Computed values

PET-OMAD-S (machine-learned potential) run on chalcopyrite SnCdP2 (space group I-42d) finished: E_form = -0.09 eV per atom; vs observed: formation enthalpy -89.8 kJ/mol
PBEsol run on trigonal SnLi2N2(10-11) surface (space group P-3m1), 7.5 Å thick film finished: electron affinity (EA) = 2.13 eV
PBEsol run on wolframite WNiO4 finished: atomic volume = 10.4 Å^3/atom; vs observed: volume 10.65 Å³/atom (diffraction)
PBE run on monoclinic C2GeSi5 (space group Cm) finished: atomic volume = 15.5 Å^3/atom
PBEsol run on WSeTe, point defect Se(Te) (q = 0) in a sheet, biaxial strain ε∥ = +1.2%, cell size 36 atoms (remark: doubtful) finished: VBM depth below vacuum = 5.36 eV
r2SCAN run on hexagonal W2TaC3(11-20) surface (space group P-6m2), 5.9 Å thick film finished: calculated band gap Eg = 0.00 eV
AM05 run on monoclinic AlIn5N4As2 (space group Cm), point defect Zn(In) (next to 4 N), substituted fraction x = 1/15 finished: calculated energy of the lowest unoccupied state relative to the highest occupied state = 0.000 eV
PBE run on monoclinic HgZn3Cd6Se2Te8 (space group C2) (remark: doubtful: it relaxed to a cell whose proportions differ from the given one's by over 8%) finished: E_form = -0.45 eV per atom
r2SCAN run on rhombohedral Al5ScN6 (space group R3), point defect V(Al) (q = 0) (site 2 of 3), 24-atom supercell (remark: doubtful) finished: maximum site-projected spin moment = 0.557 μ_B
r2SCAN run on monoclinic Ni4Pt4Ge3Si5 (space group Pm), point defect Fe(Ni) (next to 4 Pt and 6 Si), substituted fraction x = 1/8 finished: density of states within about 0.4 eV of the Fermi energy = 0.254 states/eV per atom
HSE03 run on Ga3AsSb2 (space group I-4m2), (100) surface, 6.3 Å film finished: VBM depth below vacuum = 4.91 eV
PBE run on rhombohedral SnLiTeSe (space group R3m), point defect Br(Se), 14.3% Br doping finished: lattice constant a = 4.154 Å, cell length c = 20.66 Å, mean dopant-site bond length (CN = 6) = 2.989 Å, volume change per atom = 2.180 %
PBE+D3(BJ) run on trigonal Te (space group P3221), neutral Te vacancy, 27-atom cell, from the pure elements (remark: doubtful) finished: defect formation enthalpy ΔHf = 0.81 eV; vs observed: Te (P3121): vacancy formation energy 0.8 eV (single crystal, approximate, from quenched-in acceptor concentration attributed to vacancies, quenching)
PBEsol run on wurtzite-derived β-GaCuO2(100) surface, 13.3 Å thick film finished: VBM depth below vacuum = 5.02 eV
r2SCAN run on beta-Nb2N(10-10) surface (space group P-31m), 13.7 Å thick film finished: electron work function = 3.86 eV
PBEsol run on hexagonal Al2ScP3(11-20) surface (space group P-6m2), 5.4 Å thick film finished: electron work function = 4.38 eV
PBEsol run on monoclinic Sr3P4 (space group Cc), point defect Se(P) (8-fold site), substituted fraction x = 1/16 finished: calculated max. energy gap near EF = 0.338 eV, calculated energy of the lowest unoccupied state relative to the highest occupied state = 0.000 eV
revPBE run on hexagonal MoP (space group P6_3/mmc) finished: density of states within about 0.2 eV of the Fermi energy = 0.427 states/eV per atom, mean magnitude of the group velocity on the Fermi surface = 6.010 10⁵ m/s
PBE run on BaTaS3 (space group P63/mmc) (remark: doubtful: it includes the strain energy of another functional's geometry) finished: E_form = -1.49 eV per atom
SevenNet-0 (machine-learned potential) run on orthorhombic Mo4WTaP6 (space group Pmm2), point defect V(P) (q = 0) (site 3 of 4), 24-atom cell, chemical potentials of the pure elements finished: defect formation enthalpy ΔHf = 2.36 eV
PBE run on rhombohedral Ge4TeS3 (space group R3m) (remark: doubtful) finished: hole eff. mass (directional harmonic avg.) = 0.517 m_0
PET-MAD-S 1.6 (machine-learned potential) run on beta-NaS (space group P6_3/mmc) finished: atomic volume = 21.9 Å^3/atom; vs observed: NaS (R-3m): volume 26.23 Å³/atom (diffraction)
WC run on orthorhombic WVGe2Si2(010) surface (space group Cmmm), 12.0 Å thick film finished: calculated band gap Eg = 0.00 eV
PET-OMat-S (machine-learned potential) run on rhombohedral SnMgSb2 (space group R3m), point defect In(Sn), substituted fraction x = 1/7 finished: energy of substitution = 0.01 eV